Computed values

Calculations on rock-salt CdS with r²SCAN yield a Hill-averaged shear modulus GH of 38.72 GPa, a polycrystalline Young's modulus (Hill) of 100.4 GPa, an elastic constant C11 of 137.0 GPa, an elastic constant C12 of 55.23 GPa, an elastic constant C44 of 37.33 GPa and a VRH Poisson's ratio of 0.297. In the lab, CdS (P63mc) shows a Young's modulus of 45 GPa and a Poisson's ratio of 0.364 (isotropic average of measured elastic constants). In the lab, CdS (hexagonal, P63mc) shows a shear modulus of 15 GPa (293 K, polycrystal average from single-crystal data).
With PET-OMAD-S (machine-learned potential), we obtain for ordered Hf0.125Ti0.875S (P-6m2, No. 187) a Hill-averaged shear modulus GH of 106.5 GPa, a polycrystalline Young's modulus (Hill) of 255.8 GPa, an elastic constant C11 of 237.7 GPa, an elastic constant C12 of 69.23 GPa, an elastic constant C13 of 89.93 GPa and an elastic constant C33 of 329.9 GPa.
Calculations on HfTiSn (P-62m, No. 189) with MACE-MPA-0 (machine-learned potential) yield a Hill-averaged shear modulus GH of 46.80 GPa, a polycrystalline Young's modulus (Hill) of 124.6 GPa, an elastic constant C11 of 185.4 GPa, an elastic constant C12 of 99.39 GPa, an elastic constant C13 of 106.4 GPa and an elastic constant C33 of 129.4 GPa.
With PET-MAD-S 1.6 (machine-learned potential), we obtain for η-Ti3N2 (R-3m) a Hill-averaged shear modulus GH of 104.3 GPa, a polycrystalline Young's modulus (Hill) of 265.8 GPa, an elastic constant C11 of 376.5 GPa, an elastic constant C12 of 94.22 GPa, an elastic constant C13 of 114.8 GPa and an elastic constant C33 of 362.6 GPa.
With PET-MAD-S 1.6 (machine-learned potential), we obtain for PdAu3In2 (C2/m, No. 12) a Hill-averaged shear modulus GH of 17.63 GPa, a polycrystalline Young's modulus (Hill) of 49.62 GPa, a VRH Poisson's ratio of 0.407, a vL (polycrystal) of 2.862 km s⁻¹, a polycrystalline transverse sound velocity of 1.132 km s⁻¹ and a θD from the mean sound velocity of 144.0 K.
With PET-OMat-S (machine-learned potential), we obtain for Sn3Ge3SeS3Te2 (Cm, No. 8) a Hill-averaged shear modulus GH of 14.71 GPa, a polycrystalline Young's modulus (Hill) of 37.60 GPa, a max. Γ phonon freq. (computed cell) of 223.2 1/cm, a ΔE_mix vs. Cm Sn3Ge3Se4Te2 and Cm Sn3Ge3S4Te2 of -0.206 meV per atom, a VRH Poisson's ratio of 0.278 and a vL (polycrystal) of 3.027 km s⁻¹.
Calculations on CaZnSbH (R-3m, No. 166) with MACE-MPA-0 (machine-learned potential) yield a Hill-averaged shear modulus GH of 30.56 GPa, a polycrystalline Young's modulus (Hill) of 74.15 GPa, an elastic constant C11 of 85.71 GPa, an elastic constant C12 of 28.47 GPa, an elastic constant C13 of 19.17 GPa and an elastic constant C33 of 83.60 GPa.
Calculations on Cs2PdTe2 (Immm, No. 71) with PET-OMAD-S (machine-learned potential) yield a Hill-averaged shear modulus GH of 7.42 GPa, a polycrystalline Young's modulus (Hill) of 19.93 GPa, a VRH Poisson's ratio of 0.343, a vL (polycrystal) of 2.353 km s⁻¹, a polycrystalline transverse sound velocity of 1.150 km s⁻¹ and a θD from the mean sound velocity of 115.2 K.
With r²SCAN, we obtain for InAlSe3 (Cc, No. 9) a Hill-averaged shear modulus GH of 17.29 GPa, a polycrystalline Young's modulus (Hill) of 43.43 GPa, a VRH Poisson's ratio of 0.256, a vL (polycrystal) of 3.395 km s⁻¹, a polycrystalline transverse sound velocity of 1.945 km s⁻¹ and a θD from the mean sound velocity of 213.1 K.
Calculations on Li2SiSe3 (Cmc21) with r²SCAN yield a Hill-averaged shear modulus GH of 14.63 GPa, a polycrystalline Young's modulus (Hill) of 38.16 GPa, a max. Γ phonon freq. (computed cell) of 475.6 1/cm, a VRH Poisson's ratio of 0.304, a vL (polycrystal) of 3.950 km s⁻¹ and a polycrystalline transverse sound velocity of 2.095 km s⁻¹.
With PBEsol, we obtain for SnO2 (Fd-3m, No. 227) a Hill-averaged shear modulus GH of 54.43 GPa, a polycrystalline Young's modulus (Hill) of 135.6 GPa, an elastic constant C11 of 137.6 GPa, an elastic constant C12 of 64.28 GPa, an elastic constant C44 of 70.95 GPa and a VRH Poisson's ratio of 0.245. Experimentally, SnO2 (P42/mnm) has a shear modulus of 98 GPa (polycrystal, 293 K), a Young's modulus of 263 GPa (298 K) and a Poisson's ratio of 0.29 (298 K).
Calculations on TiTaWAl (F-43m) with EAM (force field) yield a Hill-averaged shear modulus GH of 46.02 GPa, a polycrystalline Young's modulus (Hill) of 125.6 GPa, an elastic constant C11 of 186.5 GPa, an elastic constant C12 of 137.9 GPa, an elastic constant C44 of 70.49 GPa and a VRH Poisson's ratio of 0.364.
With EAM (force field), we obtain for Mg2Pd5Ag5 (C2/m, No. 12) (remark: doubtful: it relaxed to a cell whose proportions differ from the given one's by over 8%) a Hill-averaged shear modulus GH of 27.91 GPa, a polycrystalline Young's modulus (Hill) of 76.68 GPa, a max. Γ phonon freq. (computed cell) of 310.2 1/cm, a VRH Poisson's ratio of 0.374, a vL (polycrystal) of 3.866 km s⁻¹ and a polycrystalline transverse sound velocity of 1.735 km s⁻¹.
Calculations on BaGeAs2 (I-42d) with PBEsol yield a Hill-averaged shear modulus GH of 18.19 GPa, a polycrystalline Young's modulus (Hill) of 47.86 GPa, an elastic constant C11 of 91.85 GPa, an elastic constant C12 of 48.24 GPa, an elastic constant C13 of 25.67 GPa and an elastic constant C33 of 44.84 GPa.
Calculations on BeZnSiGeAs4 (I-4) with PET-MAD-S 1.6 (machine-learned potential) yield a Hill-averaged shear modulus GH of 48.42 GPa, a polycrystalline Young's modulus (Hill) of 118.3 GPa, an elastic constant C11 of 115.1 GPa, an elastic constant C12 of 48.14 GPa, an elastic constant C13 of 48.52 GPa and an elastic constant C33 of 116.1 GPa.
With SevenNet-0 (machine-learned potential), we obtain for Ga2GeSe (I-42d, No. 122) a Hill-averaged shear modulus GH of 11.77 GPa, a polycrystalline Young's modulus (Hill) of 31.95 GPa, an elastic constant C11 of 50.91 GPa, an elastic constant C12 of 33.82 GPa, an elastic constant C13 of 29.90 GPa and an elastic constant C33 of 46.69 GPa.
With HSE06+D3, we obtain for Ag2TeI6 (R-3, No. 148) a Hill-averaged shear modulus GH of 5.34 GPa, a polycrystalline Young's modulus (Hill) of 13.79 GPa, an elastic constant C11 of 29.54 GPa, an elastic constant C12 of 13.33 GPa, an elastic constant C13 of 4.91 GPa and an elastic constant C33 of 10.75 GPa.
With PET-MAD-S 1.6 (machine-learned potential), we obtain for B1 LuSe a Hill-averaged shear modulus GH of 33.00 GPa, a polycrystalline Young's modulus (Hill) of 87.82 GPa, an elastic constant C11 of 213.2 GPa, an elastic constant C12 of 23.12 GPa, an elastic constant C44 of 13.16 GPa and a VRH Poisson's ratio of 0.331.
With PET-MAD-S 1.6 (machine-learned potential), we obtain for Rb2NbBr2I4 (C2/m, No. 12) a Hill-averaged shear modulus GH of 6.59 GPa, a polycrystalline Young's modulus (Hill) of 16.76 GPa, a VRH Poisson's ratio of 0.273, a vL (polycrystal) of 2.179 km s⁻¹, a polycrystalline transverse sound velocity of 1.218 km s⁻¹ and a θD from the mean sound velocity of 119.3 K.
Calculations on Ga5AlP4As2 (Cm, No. 8) with PET-OMat-S (machine-learned potential) yield a Hill-averaged shear modulus GH of 44.70 GPa, a polycrystalline Young's modulus (Hill) of 110.8 GPa, a VRH Poisson's ratio of 0.239, an empirically predicted hardness HV of 6.750 GPa, a vL (polycrystal) of 5.622 km s⁻¹ and a polycrystalline transverse sound velocity of 3.292 km s⁻¹.
With PET-OMat-S (machine-learned potential), we obtain for Mg3Hf2ZrN6 (C2/m, No. 12) a Hill-averaged shear modulus GH of 125.1 GPa, a polycrystalline Young's modulus (Hill) of 303.5 GPa, a ΔE_mix vs. R-3m MgHfN2 and R-3m MgZrN2 of 0.615 meV per atom, a VRH Poisson's ratio of 0.213, a vL (polycrystal) of 6.848 km s⁻¹ and a polycrystalline transverse sound velocity of 4.133 km s⁻¹.
Calculations on Pd4AuCu (P4/mmm) with EAM (force field) yield a Hill-averaged shear modulus GH of 42.12 GPa, a polycrystalline Young's modulus (Hill) of 116.9 GPa, an elastic constant C11 of 242.3 GPa, an elastic constant C12 of 121.8 GPa, an elastic constant C13 of 158.9 GPa and an elastic constant C33 of 194.0 GPa.
With PET-OMat-S (machine-learned potential), we obtain for CoRu3Cu3 (Imm2, No. 44) a Hill-averaged shear modulus GH of 78.76 GPa, a polycrystalline Young's modulus (Hill) of 207.2 GPa, a max. Γ phonon freq. (computed cell) of 254.1 1/cm, a VRH Poisson's ratio of 0.316, a vL (polycrystal) of 5.322 km s⁻¹ and a polycrystalline transverse sound velocity of 2.763 km s⁻¹.
Calculations on tetragonal WO3 (P4/nmm, No. 129) with vdW-DF3-opt1 yield a Hill-averaged shear modulus GH of 97.22 GPa, a polycrystalline Young's modulus (Hill) of 247.8 GPa, an elastic constant C11 of 341.9 GPa, an elastic constant C12 of 200.5 GPa, an elastic constant C13 of 100.4 GPa and an elastic constant C33 of 232.3 GPa.
With PET-MAD-S 1.6 (machine-learned potential), we obtain for Mg8RhAu3 (C2/m, No. 12) a Hill-averaged shear modulus GH of 26.46 GPa, a polycrystalline Young's modulus (Hill) of 70.76 GPa, a max. Γ phonon freq. (computed cell) of 337.5 1/cm, a ΔE_mix vs. I4/mmm Mg2Rh and I4/mmm Mg2Au of 8.546 meV per atom, a VRH Poisson's ratio of 0.337 and a vL (polycrystal) of 3.973 km s⁻¹.
Calculations on SrFe2NAs (Cmcm, No. 63) with PET-OMat-S (machine-learned potential) yield a Hill-averaged shear modulus GH of 64.73 GPa, a polycrystalline Young's modulus (Hill) of 159.4 GPa, a VRH Poisson's ratio of 0.231, a vL (polycrystal) of 5.342 km s⁻¹, a polycrystalline transverse sound velocity of 3.158 km s⁻¹ and a θD from the mean sound velocity of 424.7 K.
Calculations on K4CuAgSb2 (C2/m) with HSE06 yield a Hill-averaged shear modulus GH of 9.37 GPa, a polycrystalline Young's modulus (Hill) of 24.04 GPa, a ΔE_mix vs. Cmcm K2AgSb and Cmcm K2CuSb of 0.887 meV per atom, a VRH Poisson's ratio of 0.283, a vL (polycrystal) of 2.979 km s⁻¹ and a polycrystalline transverse sound velocity of 1.638 km s⁻¹.
Calculations on MgCu3Zn2 (P63/mmc, No. 194) with PET-OMat-S (machine-learned potential) yield a Hill-averaged shear modulus GH of 35.52 GPa, a polycrystalline Young's modulus (Hill) of 93.91 GPa, an elastic constant C11 of 162.3 GPa, an elastic constant C12 of 82.77 GPa, an elastic constant C13 of 53.31 GPa and an elastic constant C33 of 112.1 GPa.
With MACE-MPA-0 (machine-learned potential), we obtain for Sr3Au2Sn3Pb (Cm) (remark: doubtful: this method may have relaxed the cell to another structure than the given one) a Hill-averaged shear modulus GH of 13.73 GPa, a polycrystalline Young's modulus (Hill) of 36.42 GPa, a max. Γ phonon freq. (computed cell) of 134.9 1/cm and a ΔE_mix vs. C2/m Sr3Au2Sn4 and C2/m Sr3Au2Pb4 of -0.417 meV per atom.
With PET-OMat-S (machine-learned potential), we obtain for V5Al2 (C2/m) a Hill-averaged shear modulus GH of 65.26 GPa, a polycrystalline Young's modulus (Hill) of 171.5 GPa, a VRH Poisson's ratio of 0.314, a vL (polycrystal) of 6.801 km s⁻¹, a polycrystalline transverse sound velocity of 3.541 km s⁻¹ and a θD from the mean sound velocity of 488.7 K.
Calculations on HfTiMoNi (P4mm, No. 99) with PET-OMat-S (machine-learned potential) yield a Hill-averaged shear modulus GH of 45.61 GPa, a polycrystalline Young's modulus (Hill) of 124.5 GPa, an elastic constant C11 of 229.2 GPa, an elastic constant C12 of 140.9 GPa, an elastic constant C13 of 96.57 GPa and an elastic constant C33 of 255.8 GPa.
Calculations on Hg8Zn4Se6Te3S3 (Cm, No. 8) with Stillinger-Weber (force field) yield a Hill-averaged shear modulus GH of 20.73 GPa, a polycrystalline Young's modulus (Hill) of 55.62 GPa, a max. Γ phonon freq. (computed cell) of 400.1 1/cm, a ΔE_mix vs. P3m1 Hg4Zn2Se3Te3 and P3m1 Hg4Zn2Se3S3 of 2.613 meV per atom, a VRH Poisson's ratio of 0.342 and a vL (polycrystal) of 3.433 km s⁻¹.